Simulation summary

Cu$_{2}$InGaO$_{4}$ in #10; PBE; computed band gap 0.52 eV
Ca2SnGeF8 in P4mm, at 3 GPa; HSE06; computed band gap 4.55 eV
InGa$_{5}$Se$_{4}$S$_{2}$ in #8; HSE06@PBE; computed band gap 1.61 eV
Mg$_{5}$Zn$_{2}$Se$_{7}$ in #71; vdW-DF-cx; computed band gap 0.42 eV
In$_{2}$Ga$_{3}$Sc$_{3}$N$_{8}$ in #6; r²SCAN; computed band gap 1.69 eV
iron(II) chloride in #12, on the lattice of MnCl2; PBE+D2; computed band gap 0.00 eV
FeCoNi$_{2}$ in #119; r²SCAN; computed band gap 0.00 eV
rock-salt lead sulphide, +3.6% uniaxial strain along [111], other dimensions held; GW (G₀W₀@PBE); computed band gap 0.72 eV [expt.: unstrained PbS (cubic, Fm-3m): band gap 0.41 eV (298 K)]
lanthanum yttriate in #156, at 20 GPa; GW (G₀W₀@PBE); computed band gap 5.61 eV
SrTiO3 in I4/mcm, on the lattice of SrZrO3; HSE06; computed band gap 2.85 eV [expt.: unstrained SrTiO3 (perovskite, I4/mcm): band gap 3.26 eV (single crystal, 3 K, optical absorption)]
PdPtGaAl in P4mm, on the lattice of PdNiGaAl; PBE; computed band gap 0.00 eV
InAlN$_{2}$ in #31, at 3 GPa; LAK; computed band gap 1.77 eV [expt.: Al0.5In0.5N (alloy, wurtzite, P63mc): optical gap 2.56 eV (film, sputtered on sapphire, degenerate n-type 10^20-10^21 cm-3, Burstein-Moss shifted)]